First-principles data

According to PBEsol, CsSnI<sub>3</sub> (cesium tin iodide) (R3m, rhombohedral) (remark: doubtful: the k-mesh, or the interpolation on it, may be too coarse) has a volume of 47 Å³ per atom. When CsSnI3 (Pnma) is measured, the volume is 43.59 Å³/atom (300 K, diffraction).

According to r2SCAN, the Zr-Mn-Co-Sn compound ZrMnCoSn (F-43m, cubic) (remark: doubtful: the cells may be in different spin or electronic states, so their differences needn't come from the stated change) has a density of 8.884 g/cm³, a mean distance to the nearest neighbour of 2.699 Å and a mean distance from Sn to its 8 nearest neighbours of 2.699 Å.

According to r2SCAN, GaGeScTe (P2<sub>1</sub>/m, monoclinic) ((2+2) SL) has a formation energy of -0.6 eV per atom.

At the rev-vdW-DF2 level, NbS2 (R-3m) shows a formation energy of -1.2 eV per atom. As measured, NbS2 (phase not stated) has a formation enthalpy of -356 kJ/mol (298.15 K).

According to PBEsol, the Ti-Ni compound Ti<sub>2</sub>Ni<sub>3</sub> (I4/mmm, tetragonal) has a density of states within about 0.4 eV of the Fermi level of 0.799 states/eV per atom.

According to r2SCAN, Sr<sub>4</sub>CdInSi<sub>2</sub> (strontium cadmium indium silicide) (Pmm2, orthorhombic) ((2+2) SL) has a density of states within about 0.4 eV of the Fermi level of 0.528 states/eV per atom.

According to r2SCAN, the Co-Sn-Pb compound CoSnPb (P4/mbm, tetragonal) ((1+1) SL) has a volume of 19 Å³ per atom.

At the r2SCAN level, In<sub>2</sub>O<sub>6</sub>SbSc (R3, rhombohedral) ((2+2) SL) shows a density of 6.239 g/cm³, a mean distance to the nearest neighbour of 2.135 Å, a lattice constant a of 5.625 Å, a lattice constant c of 28.70 Å, a mean distance from Sb to its 3 nearest neighbours of 2.185 Å and a mean distance from Sc to its 3 nearest neighbours of 2.152 Å.

According to GW (G0W0@PBE), NaLiTa<sub>2</sub>O<sub>6</sub> (sodium lithium tantalum oxide) (R3, rhombohedral) ((2+2) SL) has a computed band gap of 5.0 eV.

According to PBEsol, Pt2In3Ga (Pn-3m) has a formation energy of -0.5 eV per atom.

At the SOGGA level, Pd2Ga3 (P-3m1) (remark: doubtful: it includes the strain energy of another functional's geometry) shows a formation energy of -0.6 eV per atom.

According to HSE06, Mo2RuPtSi2 (P21/c) (2 + 2 superlattice) has a computed band gap of 0.0 eV.

According to HSE06, SrY<sub>2</sub>H<sub>8</sub> (strontium yttrium hydride) (P4/mmm, tetragonal) has a computed band gap of 0.4 eV.

At the PBEsol+SOC level, ErIrGe<sub>3</sub> (erbium iridium germanide) (I4mm, tetragonal) shows a net magnetic moment of 0.5 μB per atom.

At the r2SCAN level, Nb<sub>2</sub>IrPtSi<sub>2</sub> (niobium iridium platinum silicide) (P2<sub>1</sub>/c, monoclinic) ((2+2) SL) shows a volume of 15 Å³ per atom.

According to SevenNet-l3i5 (machine-learned potential), Ni<sub>3</sub>C (nickel carbide) (P6<sub>3</sub>22, hexagonal) has a formation energy of 0.0 eV per atom. When Ni3C (R-3c) is measured, the formation enthalpy is 38.49 kJ/mol (298 K).